We ran PET-MAD-S 1.6 (machine-learned potential) on the Ta5NbN6 (10-10) surface (space group P-62m, #189) (9.0-Å-thick slab) and found that its surface energy is 3.20 J/m².
We ran DFT-PBEsol on a chlorine-on-sulfur substitution (site 4 of 4) in Sb4AsPS4 (space group Cm, #8) (substituted fraction x = 1/12) and found that its theoretical gap between filled and empty levels is 0.000 eV.
When the Co2CuAl (001) surface (space group C2/c, #15) (6.2-Å-thick slab) is calculated with EAM (force field), the surface energy is 1.54 J/m².
When the monoclinic Li2CO3 (001) surface (11.2-Å-thick slab) is calculated with optB88-vdW (remark: doubtful: it includes the strain energy of another functional's geometry), the surface energy is 0.41 J/m².
We ran DFT-PBE on the ScCrC2 (11-20) surface (space group P63/mmc, #194) (4.9-Å-thick slab) (remark: doubtful) and found that its mean distance to the nearest neighbour is 1.841 Å, its distance between the film's outermost nuclei is 3.284 Å and its shortest distance between two atoms is 1.409 Å.
We ran PET-MAD-S 1.6 (machine-learned potential) on the ordered SnS0.5Se0.5 (11-20) surface (space group R-3m, #166) (4.2-Å-thick slab) and found that its surface energy is 0.12 J/m².
When the (110) surface of NiFe (space group P4/nmm) (5.3 Å film) is calculated with DFT-PBE, the net moment is 1.77 μB per atom.
When Al4B24CN27 (space group P1, #1) is calculated with DFT (LDA), the theoretical widest gap near the Fermi level is 2.405 eV and the theoretical gap between filled and empty levels is 0.628 eV.
We ran DFT-PBE on NaGa3 (space group Fm-3m, #225) and found that its volume is 20.1 Å³ per atom.
We ran DFT-r2SCAN on a (10-10) thin film of ZnS (~13 Å thick, outermost S replaced by O) and found that its theoretical smallest direct gap is 2.103 eV.
We ran r2SCAN+D3(BJ) on a hafnium substitutional (14-fold site) in Ti (space group Cmmm, #65) (+3% equibiaxial strain parallel to (10-10), Hf doping level 2.78%) and found that its density of states within about 0.4 eV of the Fermi level is 1.012 states/eV per atom.
When a (11-20) film of Sb (about 11 Å thick, with Bi for the outermost Sb) is calculated with DFT-PBE, the mean distance to the nearest neighbour is 2.920 Å, the height between the outermost atoms is 8.598 Å and the distance from a replaced site to the nearest atom of the rest of the film is 3.058 Å.
When a neutral titanium antisite on the zirconium site in ordered Zr0.25Ti0.75Si (space group Pm, #6) (supercell of 32 atoms) is calculated with DFT-PBE, the density of states within about 0.4 eV of the Fermi level is 0.424 states/eV per atom.
We ran DFT-HSE06 on the Ge5Si (11-20) surface (space group P3m1, #156) (slab thickness 4.0 Å, H-passivated) and found that its ionization potential is 5.42 eV.
We ran DFT-HSE06 on a selenium-on-antimony substitution in hexagonal Rb3Sb (space group P63/mmc, #194) (substituted fraction x = 1/6) (remark: doubtful) and found that its net spin moment of the cell is 1 μB.
We ran DFT-PBE on Cd substituting for Ga in YSc2Ga2N5 (space group R-3m) (1 in 6) (remark: doubtful: it includes the strain energy of another functional's geometry) and found that its substitution energy is 2.44 eV.
When a barium-on-rubidium substitution in CsCl-type RbI (substituted fraction x = 1/16) is calculated with DFT-PBEsol, the theoretical widest gap near the Fermi level is 3.372 eV and the theoretical gap between filled and empty levels is 0.000 eV. Measurements on undoped RbI (NaCl structure, Fm-3m) find a band gap of 6.15 eV.
We ran optB88-vdW on 3C-SiC and found that its volume is 10.5 Å³ per atom. Experimentally, it has a volume of 10.35 Å³/atom (diffraction).
We ran PW91 on the (100) surface of LiAl3 (space group I4/mmm) (10.1 Å film) and found that its density of states within about 0.2 eV of the Fermi level is 0.395 states/eV per atom.
We ran DFT-PBE on ScBiO2Se (space group Cmcm, #63) and found that its theoretical band gap is 0.95 eV.
We ran rev-vdW-DF2 on an antimony-on-tellurium substitution in WZrS2Te2 (space group P-6m2, #187) (substituted fraction x = 1/8) (remark: doubtful: it includes the strain energy of another functional's geometry) and found that its substitution energy is 1.15 eV.
We ran DFT-r2SCAN on an iron-on-silicon substitution (site 1 of 2) in HfSiO4 (space group P21, #4) (substituted fraction x = 1/4) and found that its net spin moment of the cell is 4 μB and its largest spin moment on one atom is 2.879 μB.
When the WVO4 (010) surface (space group Cmmm, #65) (6.9-Å-thick slab) is calculated with PET-OMat-S (machine-learned potential), the surface energy is 0.79 J/m².
We ran DFT-PBEsol on the (11-20) surface of Cd2SSe (space group R3m) (6.3 Å film) and found that its ionization potential is 5.75 eV.